## triclinic ordered Ta0.75Nb0.25AsP (space group #1)
r²SCAN results
ΔH_f: -0.6 eV per atom

## tetragonal AlIr2MnY (space group #119)
r2SCAN+rVV10 results
remark: not the ground state
DOS near E_F (about ±0.2 eV): 0.518 states/eV per atom
spin polarisation in the vicinity of the Fermi level: -11.02 %
largest on-site spin moment: 3.668 Bohr magnetons

## monoclinic ordered ReS1.5Te0.5 (space group #6)
r2SCAN+D3(BJ) results
ΔH_f: -0.4 eV per atom

## cubic cadmium(II) sulfide (space group #216)
HSE results
average volume per atom: 25 A^3/atom
observed: volume = 24.81 Å³/atom (diffraction)

## NiCuGa2 (space group I-4m2)
HSE results
incompressibility: 133 GPa

## orthorhombic HfNa2K2Te4 (space group #21)
rev-vdW-DF2 results
ΔH_f: -0.9 eV per atom

## monoclinic LuAP (space group #11)
vdW-DF-C09 results
computed minimum vertical band gap: 4.223 eV

## AuScS2 (space group R-3m)
GGA-PBEsol results
hole conductivity effective mass (directional harmonic mean): 0.385 m0
isotropic shear modulus μ (Hill approximation): 17.65 GPa
Hill Young's modulus E_H: 48.86 GPa
C11: 78.65 GPa
C12: 34.97 GPa

## orthorhombic ordered RbAl0.25Ga0.75Si0.5Ge0.5 (space group #44), +2.4% strain along [001], no Poisson relaxation
HSE results
computed band gap: 0.6 eV

## NaAgAlF6 (space group C2)
r²SCAN results
remark: without LO-TO splitting
ω_max(Γ): 620 cm⁻¹

## monoclinic Ru2Mo2CN (space group #6)
r²SCAN results
ΔH_f: 0.1 eV per atom

## orthorhombic ordered In0.75Al0.25P0.75As0.25 (space group #38)
GGA-PBEsol results
remark: without LO-TO splitting
ω_max(Γ): 397 cm⁻¹

## hexagonal TiTaGe (space group #189)
MACE-MPA-0 (machine-learned potential) results
frequency of the lowest Γ-point optical mode (negative values denote imaginary frequencies): 93.06 cm⁻¹

## chalcopyrite cadmium germanium arsenide (space group #122), at a pressure of 2 GPa
GGA-PBEsol results
frequency of the lowest Γ-point optical mode (negative values denote imaginary frequencies): 36.82 cm⁻¹

## triclinic ordered BeZn1.5Cd0.5Se1.5S0.5Te (space group #1)
HSE results
hole conductivity effective mass (directional harmonic mean): 0.493 m0
isotropic shear modulus μ (Hill approximation): 30.35 GPa
Hill Young's modulus E_H: 77.87 GPa
frequency of the highest optical mode at Γ in the computed cell: 497.0 cm⁻¹
energy of mixing ΔE_mix (reference states: Be2Zn3CdSe4Te2 and Be2Zn3CdS4Te2, both in space group P1): 2.775 meV per atom
ν_H: 0.283

## orthorhombic Ga2Ru (space group #70), -1% (100) biaxial strain
GGA-PBEsol results
remark: without LO-TO splitting
ω_max(Γ): 303 cm⁻¹